Calculated properties

Formula  Symmetry  Method  Longitudinal sound speed [km/s]  Transverse sound velocity [km/s]  θD [K]  experimental value
L12 ZrRh3  -  revPBE+D3  6.07  3.43  459  Debye temperature = 436 K (calorimetric)
calcium tungsten oxide  I41/a  r²SCAN+rVV10  4.77  2.51  354  longitudinal speed of sound = 4.616 km/s (tetragonal, 293 K, Hill average of single-crystal elastic constants), transverse speed of sound = 2.465 km/s (tetragonal, 295 K, Hill average of single-crystal elastic constants), Debye temperature = 246.5 K (from elastic constants extrapolated to 0 K, counting 2 ions (Ca, WO4) per formula unit)
spinel CuRh2S4  Fd-3m  optB86b-vdW  5.37  2.43  318  -
rock-salt rubidium iodide  Fm-3m  optB88-vdW  2.37  1.26  105  longitudinal speed of sound = 2.231 km/s (NaCl structure, polycrystal, derived from elastic constants and density, VRH average), transverse speed of sound = 1.2 km/s (at 298 K), Debye temperature = 107.3 K (rock salt, 295 K, from elastic constants, Hill average of measured single-crystal constants, ultrasonic pulse)
hexagonal rhenium diboride  -  r2SCAN meta-GGA  7.66  4.79  749  Debye temperature = 738 K (polycrystal, 300 K, from elastic constants, resonant ultrasound spectroscopy)
antifluorite magnesium silicide  -  OFR2  7.85  4.94  588  Debye temperature = 570 K (from elastic constants, resonant ultrasound)
pyrite-type NiSe2  Pa-3  vdW-DF-cx  4.91  2.58  336  Debye temperature = 297 K (calorimetric)
monoclinic copper germanium sulfide  -  BEEF-vdW  4.99  2.70  331  longitudinal speed of sound = 5.66 km/s (298 K, ultrasonic), Debye temperature = 254 K (300 K)